First-principles data

With LDA, we obtain for CoNiRuSi6 (P3m1, trigonal) ((0001)-plane biaxial strain: +1.5%) a volume of 13.4 Å³ per atom.
With GFN1-xTB (tight binding), we obtain for Ge3Sn (P3m1, trigonal) a volume of 26.1 Å³ per atom.
With GGA-PBE, we obtain for NbNiGe2Si2 (F222) a density of states within about 0.2 eV of the Fermi level of 0.659 states/eV per atom.
Calculations on CsCl-type AgMg with TPSS yield a volume of 18.2 Å³ per atom. Experiment gives it a volume of 18.00 Å³/atom (diffraction).
Calculations on tiemannite (HgSe) with GGA-PBEsol yield a lattice constant a of 6.146 Å, a density of 7.998 g/cm³ and a mean distance to the nearest neighbour of 2.661 Å. When it is measured, a = 6.08 Å (zincblende) and the density is 8.25 g/cm³ (sphalerite).
Calculations on Ruddlesden-Popper O4SnSr2 (I4/mmm, tetragonal) ((001)-plane biaxial strain: -1%) with r²SCAN yield a lattice constant a of 4.022 Å, a lattice constant c of 12.74 Å, a density of 5.768 g/cm³, a mean distance to the nearest neighbour of 2.147 Å, a shortest distance from O to its first shell of neighbours of 2.011 Å and a longest distance from O to its first shell of neighbours of 2.078 Å. Experiment gives unstrained O4SnSr2 (K2MgF4 type, I4/mmm) a = 4.037, c = 12.53 Å.
With GGA-PBEsol, we obtain for BGaP2 (P-4m2, tetragonal) a density of 3.824 g/cm³, a mean distance to the nearest neighbour of 2.103 Å, a lattice constant a of 3.472 Å, a lattice constant c of 5.132 Å and a mean distance from the B site to its 4 nearest neighbours of 2.041 Å.
Calculations on Mo2SeTe3 (P3m1, trigonal) (+1% axial strain in the [11-20] direction) with HSE06@PBE yield a calculated band gap of 0.85 eV.
With PET-MAD-S 1.6 (machine-learned potential), we obtain for Ge3N8Si3 (C2, monoclinic) a shear modulus (Hill average) of 133.1 GPa, a Young's modulus (Hill average) of 337.4 GPa, a Poisson's ratio (Hill average) of 0.268, a Vickers hardness (empirical estimate) of 20.09 GPa, a longitudinal speed of sound in a polycrystal of 9.400 km/s and a transverse speed of sound in a polycrystal of 5.292 km/s.
With GGA-PBEsol, we obtain for CoPd3 (P4/mmm, tetragonal) (4 GPa) a net magnetic moment of 0.70 μB per atom. As measured, CoPd3 (phase not stated) at ambient pressure has a saturation moment per atom of 0.85 μB (extrapolated to 0 K and infinite field, magnetic induction).
Calculations on L12 MnNi3 with MS2 yield a volume of 10.9 Å³ per atom. In experiments on it, the volume is 11.60 Å³/atom (diffraction).
With HSE06@PBE, we obtain for BN (P-6m2, hexagonal) (1.5 GPa) a calculated band gap of 5.62 eV. Experiment gives BN (P-6m2) at ambient pressure an optical gap of 6.04 eV (deep-UV cryogenic micro-photoluminescence of the exciton).